{"compound": "GaAlPAs", "space_group": "No. 160", "system": "iron atom occupying a gallium lattice site, substituted fraction x = 1/7", "method": "DFT (LDA)", "remark": "doubtful: the moment doesn't fit the electron count, so bands are partly filled on this k-mesh", "total spin moment per cell [μ_B]": 4.29, "largest single-site spin moment (m_max) [μ_B]": 2.975}
{"compound": "AlGa3As4", "space_group": "No. 221", "method": "PET-MAD-S 1.6 (machine-learned potential)", "volume [Å³ per atom]": 18.7}
{"compound": "TiSiO4", "space_group": "No. 13", "system": "(001) slab, 6.7 Å thick film", "method": "DFT-PBEsol", "CBM depth below vacuum [eV]": 4.28}
{"compound": "PtPdSi", "space_group": "F-43m", "system": "neutral Pt vacancy, 24-atom cell, from the pure elements", "method": "rev-vdW-DF2", "remark": "doubtful: it includes the strain energy of another functional's geometry", "defect formation enthalpy ΔHf [eV]": 2.09}
{"compound": "WVS2Te2", "space_group": "No. 156", "system": "bromine atom occupying a tellurium lattice site (next to 3 W), dopant: Br, 12.5%", "method": "vdW-DF", "density of states N(E) averaged over approximately EF ± 0.4 eV [states/eV per atom]": 0.448, "spin polarisation in the vicinity of the Fermi level [%]": -14.16, "total spin moment per cell [μ_B]": 2.04, "largest single-site spin moment (m_max) [μ_B]": 0.491}
{"compound": "hexagonal LiIO3", "system": "neutral vacant oxygen site, simulation box of 30 atoms", "method": "HSE06@PBE", "calculated largest energy gap near the Fermi level [eV]": 3.385, "calculated gap between the highest occupied and lowest unoccupied levels [eV]": 3.385, "experiment": "undoped LiIO3 (P63): band gap = 4.0 eV (room-temperature experimental gap)"}
{"compound": "Cd4S3Se", "space_group": "R3m", "system": "P substituting for S (site 3 of 3), 1 in 12", "method": "DFT-PBE", "unit-cell parameter a [Å]": 4.232, "c-axis lattice parameter [Å]": 41.89, "average distance from the impurity site to the 4 nearest atoms [Å]": 2.536, "volume change per atom [%]": 0.062}
{"compound": "In3GaAlSb5", "space_group": "No. 6", "method": "DFT (r2SCAN)", "remark": "doubtful: the gap is so narrow that the bands may be inverted", "conduction-band effective mass [m₀]": 0.02}
{"compound": "In3GaTe4", "space_group": "No. 97", "method": "DFT (LDA)", "remark": "doubtful: it includes the strain energy of another functional's geometry", "E_f [eV per atom]": -0.16}
{"compound": "W2MoS4Se2", "system": "Fe substituting for W (next to 6 S) in a sheet, 25% Fe", "method": "LAK", "total spin moment per cell [μ_B]": 2, "largest single-site spin moment (m_max) [μ_B]": 2.672}
{"compound": "WMoO6", "space_group": "No. 6", "system": "two-dimensional structure, 2-layer slab", "method": "rVV10", "remark": "doubtful", "CBM depth below vacuum [eV]": 8.07}
{"compound": "CdHgZnTe3", "space_group": "No. 8", "method": "Stillinger-Weber (force field)", "volume [Å³ per atom]": 31.9}